{"compound": "CaF2-type CoSi₂", "system": "under biaxial strain of +1.5% in the (001) plane", "method": "GGA-PBEsol", "volume [Å³ per atom]": 13, "observed": "unstrained CoSi2 (Fm-3m): volume = 12.87 Å³/atom (diffraction)"}
{"compound": "zinc-blende CdS", "space_group": "F-43m", "method": "PW91", "volume [Å³ per atom]": 26, "observed": "volume = 24.81 Å³/atom (diffraction)"}
{"compound": "In5BN6", "space_group": "P3m1", "method": "SevenNet-0 (machine-learned potential)", "volume [Å³ per atom]": 15}
{"compound": "monoclinic Sn₃S₂Se₄", "space_group": "C2/m, monoclinic", "method": "PBE+D3(BJ)", "volume [Å³ per atom]": 25}
{"compound": "Na2TaNbO6", "space_group": "Cm", "method": "GGA-PBE", "volume [Å³ per atom]": 13}
{"compound": "BiPd", "space_group": "P63/mmc", "method": "GGA-PBEsol", "volume [Å³ per atom]": 22, "observed": "volume = 22.04 Å³/atom (diffraction)"}
{"compound": "hexagonal CdSc₂SnO₆", "space_group": "P-6m2, hexagonal", "method": "LDA", "volume [Å³ per atom]": 13}
{"compound": "CdZnAsI", "space_group": "R3m", "system": "-2% biaxial strain in the (0001) plane", "method": "PET-OMAD-S (machine-learned potential)", "volume [Å³ per atom]": 30}